{"compound": "tetragonal Mg₂Co₃Ni₃C₂", "space_group": "P-4m2", "system": "-1.5% biaxial strain parallel to (001)", "method": "MACE-MPA-0 (machine-learned potential)", "V/N [Å³ per atom]": 11}
{"compound": "monoclinic As₄N₃F₃", "space_group": "C2/m", "method": "DFT (PBE)", "theoretical VBM–CBM gap [eV]": 0.3}
{"compound": "ScAlO3", "space_group": "Cm", "method": "DFT (PBEsol)", "shortest bond length from Al to its first coordination sphere [Å]": 1.807, "d_max from Al to its first coordination shell [Å]": 2.132}
{"compound": "cubic Sc2O3", "space_group": "Ia-3", "observed": "band gap = 6.0 eV (cubic)", "method": "DFT (PBE)", "theoretical VBM–CBM gap [eV]": 3.8}
{"compound": "hexagonal InN", "space_group": "P6₃/mmc", "observed": "InN (P63mc): band gap = 0.7 eV (photoluminescence)", "method": "HSE06 hybrid DFT", "theoretical direct band gap [eV]": 0.354}
{"compound": "orthorhombic HfGeTi₂O₈", "space_group": "Pmm2", "system": "-3% biaxial strain parallel to (001)", "method": "r2SCAN+rVV10", "unit cell dimension a [Å]": 3.003, "unit-cell edge length b [Å]": 3.572, "volumetric mass density [g/cc]": 6.056, "avg. NN distance rNN [Å]": 1.862, "shortest bond length from Ti to its first coordination sphere [Å]": 1.810, "d_max from Ti to its first coordination shell [Å]": 1.917}
{"compound": "trigonal YLaAl₂O₆", "space_group": "P-3m1", "method": "MACE-MPA-0 (machine-learned potential)", "Voigt–Reuss–Hill shear modulus [GPa]": 35.49, "E_VRH [GPa]": 98.60, "elastic stiffness coefficient c11 [GPa]": 149.7, "elastic stiffness coefficient c12 [GPa]": 137.6, "elastic stiffness coefficient c13 [GPa]": 133.7, "elastic stiffness coefficient c33 [GPa]": 268.8}
{"compound": "Na4LiBr5", "space_group": "I4/mmm", "system": "+1% uniaxial strain along [001], other dimensions held", "method": "DFT (PBE)", "remark": "without LO-TO splitting", "highest Γ-point phonon frequency [cm⁻¹]": 219}
{"compound": "hexagonal BaBPF₁₀", "space_group": "P-62m", "system": "under biaxial strain of +1.5% in the (0001) plane, other dimensions fixed", "method": "DFT (PBE)", "total energy per atom referenced to zero strain [meV per atom]": 0.975, "average in-plane stress (tensile positive) [GPa]": 0.953}
{"compound": "tetragonal La₂Co₂AlAs", "space_group": "P4mm", "method": "PET-OMat-S (machine-learned potential)", "bulk modulus [GPa]": 52}
{"compound": "hexagonal CoCu", "space_group": "P-6m2", "system": "-2.4% biaxial strain parallel to (11-20)", "method": "MEAM (force field)", "total energy per atom referenced to zero strain [meV per atom]": 12.02, "average in-plane stress (tensile positive) [GPa]": -6.866}
{"compound": "Hf3W2Si3", "space_group": "P63/mcm", "method": "DFT (PBEsol)", "volumetric mass density [g/cc]": 12.55, "avg. NN distance rNN [Å]": 2.643, "unit cell dimension a [Å]": 7.620, "lattice parameter c [Å]": 5.196, "mean distance d_avg of the 15 nearest atoms from the Hf site [Å]": 3.059}
{"compound": "rhombohedral NiCu₅", "space_group": "R-3m", "method": "rev-vdW-DF2", "average DOS within approximately ±0.2 eV of the Fermi level [states/eV per atom]": 0.507}
{"compound": "trigonal WMoC", "space_group": "P3m1", "system": "-4.5% uniaxial deformation along [1-100]", "method": "DFT (PBEsol)", "unit cell dimension a [Å]": 2.933, "lattice parameter c [Å]": 4.723, "volumetric mass density [g/cc]": 13.43, "avg. NN distance rNN [Å]": 2.081, "shortest bond length from Mo to its first coordination sphere [Å]": 2.078, "d_max from Mo to its first coordination shell [Å]": 2.103}
{"compound": "monoclinic AlInGa₄As₆", "space_group": "Cm", "system": "+3.6% biaxial strain parallel to (001)", "method": "DFT (PBE)", "total energy per atom referenced to zero strain [meV per atom]": 24.89, "average in-plane stress (tensile positive) [GPa]": 4.121}
{"compound": "orthorhombic Pb₂ZrTiO₆", "space_group": "Pmm2", "system": "-2% uniaxial deformation along [001]", "method": "DFT (PBE)", "theoretical direct band gap [eV]": 2.373}